Computed values

## TaGeSi (P3_212)
DFT-r2SCAN results
modulus of rigidity: 137 GPa
Young's modulus: 327 GPa

## zinc-blende ZnSe (F-43m)
r2SCAN+rVV10 results
modulus of rigidity: 30 GPa
Young's modulus: 78 GPa
experiment: shear modulus = 29.1 GPa, Young's modulus = 70.97 GPa

## Zr5In4 (P4/mmm)
DFT-r2SCAN results
modulus of rigidity: 44 GPa
Young's modulus: 115 GPa

## GdMg11Si12O36 (Pmm2)
DFT-r2SCAN results
modulus of rigidity: 107 GPa
Young's modulus: 275 GPa

## Ti9N10 (Cmmm)
DFT-r2SCAN results
modulus of rigidity: 189 GPa
Young's modulus: 461 GPa

## Ra3(AsO4)2 (P-3m1)
DFT-r2SCAN results
modulus of rigidity: 20 GPa
Young's modulus: 52 GPa

## KY2PTe2 (P-3m1)
r2SCAN+rVV10 results
modulus of rigidity: 30 GPa
Young's modulus: 74 GPa

## BiReO4 (Cmcm)
DFT-r2SCAN results
modulus of rigidity: 70 GPa
Young's modulus: 181 GPa

## BeZrTe (Cmcm)
r2SCAN+rVV10 results
modulus of rigidity: 40 GPa
Young's modulus: 96 GPa

## Zr20Sb12N3Br (P-31m)
DFT-r2SCAN results
modulus of rigidity: 59 GPa
Young's modulus: 152 GPa

## CsLi2Pt6In9 (P4/nmm)
DFT-r2SCAN results
modulus of rigidity: 22 GPa
Young's modulus: 58 GPa

## KNaSbAsF10 (P1)
r2SCAN+rVV10 results
modulus of rigidity: 6 GPa
Young's modulus: 15 GPa

## Ca5Cu6PbP6 (P-31m)
DFT-r2SCAN results
modulus of rigidity: 48 GPa
Young's modulus: 119 GPa

## HfAl2Ge (I4/mmm)
DFT-r2SCAN results
modulus of rigidity: 73 GPa
Young's modulus: 182 GPa

## Cu9Au2Ge (P4/mmm)
DFT-r2SCAN results
modulus of rigidity: 45 GPa
Young's modulus: 124 GPa

## Y12Si24N43 (Cmm2)
DFT-r2SCAN results
modulus of rigidity: 94 GPa
Young's modulus: 231 GPa

## antifluorite Mg2Si
DFT-r2SCAN results
modulus of rigidity: 51 GPa
Young's modulus: 119 GPa
experiment: shear modulus = 47.6 GPa (single crystal, isotropic average of measured single-crystal elastic constants), Young's modulus = 120 GPa (antifluorite)

## Zn2Si3O8 (P4_332)
DFT-r2SCAN results
modulus of rigidity: 86 GPa
Young's modulus: 225 GPa

## NdSc7Hf8N16 (R-3m)
DFT-r2SCAN results
modulus of rigidity: 176 GPa
Young's modulus: 422 GPa

## Ba3AgCrN3 (P6_3/m)
DFT-r2SCAN results
modulus of rigidity: 8 GPa
Young's modulus: 22 GPa

## In2SbSe2 (R-3m)
r2SCAN+rVV10 results
modulus of rigidity: 14 GPa
Young's modulus: 36 GPa

## HfNiGe (F-43m)
DFT-r2SCAN results
modulus of rigidity: 93 GPa
Young's modulus: 233 GPa

## Hf3TaC4 (R-3m)
DFT-r2SCAN results
modulus of rigidity: 212 GPa
Young's modulus: 504 GPa

## CaLu2ZrS6 (C2/m)
DFT-r2SCAN results
modulus of rigidity: 31 GPa
Young's modulus: 76 GPa